SrIrPd (Imma, No. 74) / SevenNet-0 (machine-learned potential) / average volume per atom 20 Å³/atom
ZrNi4S4 (I-42m, No. 121) / MS1 / calculated E_gap 0.0 eV
Cs2TeCl2Br4 (I4/mmm, No. 139) / HSE06 / calculated direct band gap 3.183 eV
rutile-type zirconia / rigid-ion Morse (force field) / average volume per atom 13 Å³/atom [lab value: ZrO2 (P21/c): volume = 11.88 Å³/atom (diffraction)]
CCl3F3Si (C2/m) / PET-MAD-S 1.6+D3(BJ) (machine-learned potential) / average volume per atom 20 Å³/atom [lab value: volume = 21.24 Å³/atom (diffraction)]
YAB (YAl3B4O12) (R32, No. 155), pressure: 16 GPa / HSE06 / average volume per atom 8 Å³/atom [lab value: YAl3B4O12 (R32) at ambient pressure: volume = 9.03 Å³/atom (diffraction)]
PtCu3Al6 (P3m1, No. 156), (0001) plane strained biaxially by +2.4% / r2SCAN / near-Fermi-level density of states (DOS, window half-width ≈ 0.2 eV) 0.256 states/eV per atom / strain energy Es 13.94 meV/atom / ⟨σ∥⟩ (tension positive) 5.872 GPa
sodium hexafluoroiridate(IV) (P-31m, No. 162), pressure: 7.5 GPa / HSE06 / average volume per atom 12 Å³/atom
CrMg6 (Fm-3m, No. 225) / AM05 (remark: not the ground state) / magnetization M 0.5 μB per atom
SnSTe (P3m1, No. 156) / r2SCAN+rVV10 / calculated E_gap 0.0 eV
MoOs3 (Pmmn, No. 59), (100) plane strained biaxially by -0.75% / r2SCAN+SOC / near-Fermi-level density of states (DOS, window half-width ≈ 0.2 eV) 0.765 states/eV per atom / strain energy Es 3.908 meV/atom / ⟨σ∥⟩ (tension positive) -5.957 GPa
CaCu3O4 (Cmmm, No. 65), uniaxial strain ∥ [010]: -1.5%, transverse dimensions constant / WC / calculated E_gap 0.0 eV
Mo3Co2NiSi3 (P3m1, No. 156) / PET-OMat-S (machine-learned potential) / C44 57.85 GPa / Poisson's ratio (Voigt–Reuss–Hill average) 0.396 / longitudinal sound speed in the polycrystalline material 5.750 km s⁻¹ / transverse sound velocity vt of the polycrystalline aggregate 2.390 km s⁻¹ / elastic Debye temperature θD 331.0 K
AuAlS2 (P42/m, No. 84) / LDA (remark: doubtful: it relaxed to a cell whose proportions differ from the given one's by over 8%) / hole effective mass (harmonic mean over directions) 0.600 mₑ / Voigt–Reuss–Hill shear modulus 11.05 GPa / VRH Young's modulus 29.18 GPa / C11 33.70 GPa / C12 22.65 GPa
Au6In5 (C2/m, No. 12), uniaxial strain ∥ [100]: -4.5% / HSE06 / near-Fermi-level density of states (DOS, window half-width ≈ 0.4 eV) 0.282 states/eV per atom / strain energy Es 10.39 meV/atom / applied uniaxial stress (σ > 0 for tension) -3.351 GPa
calcium metaniobate (P4/mmm, No. 123) / EV93 / calculated E_gap 1.7 eV